Calculated properties

| formula | symmetry | case | experimental value | functional | remark | result |
|---|---|---|---|---|---|---|
| rhombohedral perovskite LaCuO3 | - | uniaxial [11-20] strain of +2.4% | - | hybrid DFT (HSE06) | doubtful: it relaxed to a cell whose proportions differ from the given one's by over 8% | calculated smallest direct gap 0.838 eV; energy relative to the unstrained cell -42.41 meV/atom; uniaxial stress, positive in tension -0.748 GPa |
| Na2MgI4 | I4/mmm | - | - | hybrid DFT (HSE06) | - | calculated smallest direct gap 3.430 eV |
| LiNbO3-type MgTiO3 | R3c | - | MgTiO3 (R-3): band gap = 3.7 eV (298 K) | GW (G0W0@HSE06) | - | calculated smallest direct gap 6.168 eV |
| PbO (lead monoxide) | Pnma | at 2 GPa | PbO (P4/nmm) at ambient pressure: smallest direct gap = 2.84 eV (300 K, optical absorption) | DD-r2SCANH+SOC | - | calculated smallest direct gap 2.689 eV |
| CaSF | C2/m | constrained to the BaSF lattice | - | HSEsol+SOC | - | calculated smallest direct gap 2.720 eV |
| Ge2BiSbSe5 | R3m | - | - | HSE12+SOC | doubtful: the gap is so narrow that the bands may be crossed or inverted | calculated smallest direct gap 0.044 eV |
| I2Br | C2 | uniaxial [010] strain of +3% | - | rVV10 | - | calculated smallest direct gap 1.289 eV |
| ScGaAlN3 | Imm2 | +1.5% uniaxial strain along [010], other dimensions held | - | revPBE0 | - | calculated smallest direct gap 4.136 eV |